Formula; Space group; Case; Method; Volume [Å³/atom]; lab value
BaCu2As2; I4/mmm; -; CHGNet 0.3.0 (machine-learned potential); 20.8; -
γ-cuprous bromide; F-43m; -; GFN1-xTB (tight binding); 24.5; volume = 23.03 Å³/atom (diffraction)
RbLiSe; P4/nmm; -; PET-OMAD-S (machine-learned potential); 25.8; -
ScInN2; P-4m2; +0.5% biaxial strain in the (001) plane; PET-MAD-S 1.6 (machine-learned potential); 15.2; -
Ga2AlAs3; I-4m2; +1.5% uniaxial strain along [100]; PET-MAD-S 1.6 (machine-learned potential); 23.0; -
antifluorite lithium selenide; -; -; DFT-PBEsol; 17.8; volume = 18.05 Å³/atom (diffraction)
Si2GeSn; P-4m2; -; GFN1-xTB (tight binding); 24.9; -
alpha-LiAlO2; R-3m; +1.6% biaxial strain in the (11-20) plane; DFT-PBE; 8.5; unstrained LiAlO2 (P41212): volume = 10.52 Å³/atom (diffraction)
MgGeN2; P3m1; +0.8% biaxial strain in the (0001) plane; DFT (LDA); 12.0; -
germanium (Ge); -; under 2 GPa pressure; GFN1-xTB (tight binding); 23.7; Ge (Fd-3m) at ambient pressure: volume = 22.63 Å³/atom (diffraction)
MoSi2-type Hf2Cu; -; -; PET-MAD-S 1.6 (machine-learned potential); 18.4; volume = 18.64 Å³/atom (diffraction)
AgAl; P213; -; DFT-PBE; 17.2; AgAl (R-3m): volume = 17.18 Å³/atom (diffraction)
Sr2GaTaO6; I4/m; -; MACE-MPA-0 (machine-learned potential); 12.7; volume = 12.27 Å³/atom (298 K, diffraction)
rock-salt zirconium monocarbide; -; -; DFT (LDA); 12.4; volume = 12.98 Å³/atom (298 K, diffraction)
AlB2-type zirconium diboride; P6/mmm; -; DFT-r2SCAN; 10.3; volume = 10.18 Å³/atom (diffraction)
θ-tantalum mononitride; -; ε_[0001] = +3%, uniaxial; DFT (LDA); 10.6; unstrained TaN (P-6m2): volume = 10.78 Å³/atom (diffraction)
TiWN2; P-6m2; -; DFT-PBE; 10.0; -
ceria (cerium dioxide); -; under 10 GPa pressure; DFT-r2SCAN; 12.8; CeO2 (Fm-3m) at ambient pressure: volume = 13.20 Å³/atom (diffraction)
pyrite-type osmium ditelluride; -; -; DFT-PBEsol; 21.8; volume = 21.81 Å³/atom (diffraction)
B2 AuZn; Pm-3m; under 5 GPa pressure; DFT-PBE; 15.5; AuZn (Pm-3m) at ambient pressure: volume = 16.23 Å³/atom (diffraction)
lead chlorobromide (PbBrCl); P4/nmm; -; DFT-r2SCAN; 30.1; -
BaCa3S4; Pm-3m; -; PET-OMAD-S (machine-learned potential); 25.3; -
half-Heusler MgCuSb; -; -; PET-OMAD-S (machine-learned potential); 19.5; volume = 19.55 Å³/atom (diffraction)
indium(III) phosphide (InP); -; ε_[110] = +2.4%, uniaxial; DFT-PBEsol; 25.6; unstrained InP (F-43m): volume = 25.03 Å³/atom (diffraction)
WHfN2; P-6m2; -; RPBE; 11.3; -
tantalum diantimonide (TaSb2); C2/m; -; DFT (LDA); 21.7; -
half-Heusler ScNiSb; F-43m; +1% biaxial strain parallel to (111); DFT-PBEsol; 18.6; -
zinc-blende cadmium sulphide; F-43m; -; TPSS; 26.2; volume = 24.81 Å³/atom (diffraction)
Rh; Fm-3m; -; DFT-PBE; 14.1; volume = 13.75 Å³/atom (diffraction)
WMo5Pt2; P-4m2; -; DFT-r2SCAN; 15.5; -
δ′-niobium mononitride; P63/mmc; -; SevenNet-l3i5 (machine-learned potential); 11.0; volume = 10.55 Å³/atom (diffraction)
MgHgS2; P-4m2; -; PET-OMat-S (machine-learned potential); 24.9; -